DFT results

Within DFT (LDA), HfNbV2S8 (P2/m, no. 10) is found to have an atomic volume of 17.4 Å^3/atom.
Within GFN1-xTB (tight binding), ordered Ge0.875Si0.125 (Pmn21, no. 31) is found to have an atomic volume of 24.0 Å^3/atom.
HfZrCN (P2/m, no. 10) (-0.5% uniaxial strain along [001]) was studied in MACE-MPA-0 (machine-learned potential), where its atomic volume equals 12.2 Å^3/atom.
Within SevenNet-0 (machine-learned potential), Pb2ZrTiO6 (P4/mmm, no. 123) (at 3 GPa) is found to have an atomic volume of 13.6 Å^3/atom.
Within DFT (PBEsol), LaB6 (Pm-3m, no. 221) is found to have an atomic volume of 10.1 Å^3/atom. Measurements on it find a volume of 10.26 Å³/atom (diffraction).
Within r2SCAN+rVV10, PbSn (P3m1) is found to have an atomic volume of 32.0 Å^3/atom.
Within GFN1-xTB (tight binding), InGaAl2P4 (Cm, no. 8) is found to have an atomic volume of 22.7 Å^3/atom.
Within PBE+D3(BJ), W2Mo2Se7Te (Pm) is found to have an atomic volume of 20.4 Å^3/atom.
W2Rh3Co3 (Amm2, no. 38) (+2% uniaxial strain along [001]) was studied in SevenNet-l3i5 (machine-learned potential), where its atomic volume equals 13.5 Å^3/atom.
Co3Ni (P2/m) (+1% uniaxial strain along [001]) was studied in DFT (PBEsol), where its atomic volume equals 10.4 Å^3/atom.
CsGeI3 (P4/mbm, no. 127) was studied in DFT (PBE), where its atomic volume equals 43.2 Å^3/atom. In the lab, CsGeI3 (R3m) shows a volume of 42.79 Å³/atom (293 K, diffraction).
SrLaCuO4 (Cmmm, no. 65) (-1.6% biaxial strain in the (001) plane) was studied in DFT (r2SCAN), where its atomic volume equals 13.0 Å^3/atom.
β-quartz SiO2 (-2% biaxial strain in the (11-20) plane) was studied in DFT (r2SCAN), where its atomic volume equals 13.4 Å^3/atom. Measurements on unstrained SiO2 (P6222) find a volume of 13.23 Å³/atom (diffraction).
Within MACE-MPA-0 (machine-learned potential), RuRe4 (I4/mmm) (at 3 GPa) is found to have an atomic volume of 14.8 Å^3/atom.
AgTaAs2 (R-3m, no. 166) was studied in PET-OMAD-S (machine-learned potential), where its atomic volume equals 18.0 Å^3/atom.
hcp Zn (at 15 GPa) was studied in SCAN, where its atomic volume equals 12.2 Å^3/atom. Experimentally, Zn (P63/mmc) at ambient pressure has a volume of 15.21 Å³/atom (diffraction).
GaBSb2 (R3m, no. 160) was studied in DFT (PBEsol), where its atomic volume equals 23.0 Å^3/atom.
VCrP8 (C2, no. 5) was studied in AM05, where its atomic volume equals 14.9 Å^3/atom.
Within PET-MAD-S 1.6 (machine-learned potential), Li2PbWO6 (P4/m) is found to have an atomic volume of 12.0 Å^3/atom.
ordered W0.5Mo0.5N (Pmma, no. 51) (+3% uniaxial strain along [010]) was studied in SevenNet-l3i5 (machine-learned potential), where its atomic volume equals 10.3 Å^3/atom.
Within DFT (PBE), Si2GeP4 (P21/m, no. 11) is found to have an atomic volume of 22.5 Å^3/atom.
Within MACE-MPA-0 (machine-learned potential), PbHgSe2 (R-3m, no. 166) (at 1.5 GPa) is found to have an atomic volume of 26.1 Å^3/atom.
Within SevenNet-0+D3(BJ) (machine-learned potential), tetragonal BaTiO3 (P4mm, no. 99) is found to have an atomic volume of 13.1 Å^3/atom. When it is measured, the volume is 12.86 Å³/atom (diffraction).
ordered KCl0.5Br0.5 (P4/mmm, no. 123) (at 4.5 GPa) was studied in PET-MAD-S 1.6+D3(BJ) (machine-learned potential), where its atomic volume equals 27.7 Å^3/atom.
GaAl2PAs2 (I-4m2, no. 119) (+2% biaxial strain in the (001) plane) was studied in DFT (PBE), where its atomic volume equals 23.1 Å^3/atom.
Within PET-OMat-S (machine-learned potential), layered alpha-LiAlO2 is found to have an atomic volume of 8.3 Å^3/atom. When LiAlO2 (P41212) is measured, the volume is 10.52 Å³/atom (diffraction).
Ni2AlAs (Pmc21) (-2% biaxial strain in the (010) plane) was studied in DFT (PBE), where its atomic volume equals 13.4 Å^3/atom.
Within DFT (PBE), In2GaSc3N6 (Cm, no. 8) is found to have an atomic volume of 14.6 Å^3/atom.
Within DFT (PBE), ZrTiGe2Si2 (P2, no. 3) (+0.5% biaxial strain in the (001) plane) is found to have an atomic volume of 16.5 Å^3/atom.
Within DFT (PBE), AuCu3Sn4 (P2/m, no. 10) (at 1.5 GPa) is found to have an atomic volume of 20.1 Å^3/atom.
Within PBE+D3, Mg2STe (R3m) is found to have an atomic volume of 27.4 Å^3/atom.
Within PET-OMat-S+D3(BJ) (machine-learned potential), WS2 (P63/mmc, no. 194) (+3% uniaxial strain along [1-100]) is found to have an atomic volume of 18.0 Å^3/atom. Experiment gives unstrained WS2 (P63/mmc) a volume of 17.68 Å³/atom (diffraction).